Relaxed structures from a DFT study of P on Pb's site in PbTiO3 (P4mm)

They can include metastable forms and reference structures, such as a clean host or a free molecule. Learned potentials proposed many of the starting structures, and made any amorphous part.

A periodic cell (O36PPb11Ti12, charge +1), relaxed in r2SCAN:
60
Lattice="7.6846 -3.8423 4.4826 3.8423 7.6846 -4.4826 -3.8423 7.6846 4.4826" pbc="T T T"
P 3.843 7.684 -3.58
O 3.847 6.015 -2.892
Ti 5.822 5.725 -2.386
O 2.028 1.997 -0.568
O 1.928 5.738 -0.621
O 5.778 5.757 -0.624
O 1.933 9.631 -0.623
Pb 7.706 3.84 0.017
Pb 3.841 3.85 0.034
Pb -0.013 11.533 0.019
Pb -0.028 7.685 0.081
Pb 3.853 7.704 0.127
Pb 7.675 7.722 0.071
Pb 3.876 11.522 0.07
O 1.644 0.003 1.614
O -0.002 1.67 1.591
O 5.725 3.822 1.636
O 9.882 3.843 1.607
O -0.009 5.774 1.642
O 0.002 9.595 1.637
O 5.803 0.017 1.651
O 3.813 1.837 1.697
O 7.716 1.999 1.69
O 1.837 3.82 1.689
O 3.816 5.737 1.671
O 7.706 5.67 1.692
O 1.915 7.688 1.675
O 5.76 7.666 1.679
O 3.831 9.62 1.68
O 1.85 11.558 1.691
Ti 5.762 1.918 2.104
Ti 9.568 1.869 2.103
Ti 1.963 1.973 2.099
Ti 5.734 5.739 2.105
Ti 1.896 5.774 2.109
Ti 9.561 5.816 2.101
Ti 1.907 9.6 2.113
Ti 5.773 9.617 2.179
O 5.695 -1.82 3.917
O 1.914 1.92 3.858
O 5.767 1.9 3.862
O -1.812 5.691 3.922
O 1.891 5.784 3.869
O 5.753 5.761 3.861
O 5.683 9.525 3.914
O 1.907 9.603 3.875
Pb 7.659 0 4.502
Pb 3.842 7.648 4.529
Pb 0.011 7.669 4.501
Pb 3.847 3.846 4.647
O 5.828 -0.018 6.174
O 3.851 1.888 6.196
O 5.778 3.842 6.187
O 1.899 3.865 6.198
O 3.868 5.8 6.195
O -0.011 5.854 6.184
O 5.846 7.707 6.169
Ti 5.768 1.944 6.669
Ti 5.778 5.744 6.662
Ti 1.959 5.779 6.664

A periodic cell (O36PPb11Ti12, charge +2, net moment 1 μB), relaxed in HSE06:
60
Lattice="7.6846 -3.8423 4.4826 3.8423 7.6846 -4.4826 -3.8423 7.6846 4.4826" pbc="T T T"
P 3.838 7.685 -3.267
O 3.84 6.058 -2.872
Ti 5.86 5.682 -2.411
O 1.888 5.721 -0.675
O 5.794 5.717 -0.685
O 1.891 9.651 -0.673
O 2.013 1.977 -0.578
Pb 7.642 3.841 0.006
Pb 3.848 3.878 0.033
Pb -0.031 7.682 0.119
Pb 7.648 7.75 0.089
Pb 3.912 11.497 0.089
Pb 3.855 7.709 0.177
O 1.614 0.001 1.628
O 5.809 0.019 1.634
O -0.004 1.627 1.613
O 5.72 3.824 1.61
O 9.905 3.844 1.624
O 3.816 5.741 1.65
O 0.003 9.591 1.645
O 3.819 1.832 1.674
O 7.709 2.005 1.668
O 1.836 3.825 1.673
O 7.696 5.671 1.674
O -0.006 5.777 1.65
O 1.924 7.687 1.672
O 5.759 7.666 1.667
O 3.833 9.624 1.668
O 1.848 11.547 1.676
Ti 9.523 1.833 2.088
Ti 5.758 1.919 2.097
Ti 2.006 2.011 2.073
Ti 5.727 5.736 2.106
Ti 1.896 5.774 2.111
Ti 9.514 5.853 2.09
Ti 1.907 9.591 2.116
Ti 5.78 9.621 2.202
O 1.945 1.946 3.797
O 5.776 1.899 3.818
O 1.907 5.796 3.836
O 5.76 5.757 3.825
O 1.913 9.606 3.843
O 5.717 -1.826 3.895
O -1.826 5.712 3.913
O 5.705 9.543 3.898
Pb 7.639 0.07 4.502
Pb 3.836 7.622 4.549
Pb 7.664 7.616 4.502
Pb 0.076 7.659 4.49
Pb 3.857 3.846 4.694
O 5.83 -0.014 6.168
O 3.852 1.886 6.203
O 5.774 3.84 6.211
O 1.904 3.865 6.206
O 3.871 5.803 6.202
O -0.006 5.855 6.172
O 5.85 7.703 6.165
Ti 5.768 1.948 6.696
Ti 5.777 5.736 6.69
Ti 1.968 5.78 6.679

A periodic cell (O36PPb11Ti12, charge +3), relaxed in HSE06 with forces of up to 0.12 eV/Å left:
60
Lattice="7.6846 -3.8423 4.4826 3.8423 7.6846 -4.4826 -3.8423 7.6846 4.4826" pbc="T T T"
O 3.789 5.674 -2.672
Ti 5.693 5.733 -2.459
O 5.742 5.862 -0.743
O 1.558 1.727 -0.544
O 1.867 5.743 -0.55
O 1.903 9.675 -0.54
Pb 3.681 11.437 0.046
Pb 7.802 3.805 0.139
Pb 3.943 4.016 0.055
Pb 7.602 7.701 0.149
Pb -0.108 11.651 0.142
Pb 3.842 7.712 0.153
Pb 0.003 7.755 0.15
P 0.58 0.809 0.338
O 1.651 0.125 1.293
O 0.026 1.844 1.403
O 5.774 -0.002 1.636
O 7.687 1.954 1.61
O 5.754 3.893 1.635
O 3.821 1.898 1.664
O 0.017 5.786 1.703
O 3.801 5.772 1.722
O 7.669 5.823 1.74
O 5.738 7.681 1.661
O 3.803 9.605 1.671
O 1.928 11.551 1.698
O 1.884 3.9 1.781
O 1.889 7.686 1.786
O -0.073 9.614 1.81
O 9.494 3.89 1.911
Ti 5.808 1.933 2.055
Ti 5.737 9.66 2.133
Ti 9.641 2.015 2.194
Ti 2.057 2.115 2.165
Ti 1.901 5.833 2.174
Ti 5.746 5.779 2.202
Ti 9.489 5.761 2.224
Ti 1.884 9.643 2.167
O 5.83 1.939 3.784
O 5.611 9.506 3.834
O 1.939 1.851 3.854
O -1.903 5.673 3.894
O 5.767 5.765 3.931
O 1.935 9.682 3.894
O 1.857 5.817 4.002
Pb 0.006 7.796 4.444
Pb 7.623 0.28 4.511
Pb 3.937 7.821 4.503
Pb 3.962 3.719 4.578
Ti 1.869 5.768 5.891
O 3.814 5.73 6.032
O 3.833 1.877 6.131
O 5.749 3.842 6.143
O 1.833 3.893 6.093
O -0.038 5.906 6.06
O 5.826 -0.025 6.155
O 5.67 7.643 6.221
Ti 5.643 5.76 6.51
Ti 5.728 1.892 6.68
O 3.444 3.924 8.518
